Simulation summary

Compound & Space group & Case & Method & Remark & V/N [Å3/atom] & experimental value \\
\hline
SrNbP2O8 & C2/m & - & HSE06 & - & 13.8 & - \\
intermetallic Sr2AgZn & #38 & - & MACE-MPA-0 (machine-learned potential) & - & 32.0 & - \\
niobium vanadium phosphide (Nb3VP4) & #156 & - & PET-OMat-S (machine-learned potential) & doubtful: it relaxed to a cell whose proportions differ from the given one's by over 8% & 15.9 & - \\
KMgCuS2 & P2/c & at 3 GPa & PBEsol & - & 20.5 & - \\
ordered GaSe0.5S0.5 & #156 & +1% uniaxial strain along [1-100] & rVV10 & - & 24.1 & - \\
C15 TaV2 & Fd-3m & +0.8% biaxial strain in the (111) plane & PET-MAD-S 1.6 (machine-learned potential) & - & 15.0 & unstrained TaV2 (Fd-3m): volume = 15.29 Å³/atom (diffraction) \\
titanium molybdenum antimonide (TiMo5Sb2) & #115 & - & SG4 & - & 16.2 & - \\
ordered In0.6Al0.4As0.6Sb0.4 & #160 & +3% biaxial strain in the (10-10) plane & MACE-MPA-0 (machine-learned potential) & - & 30.7 & - \\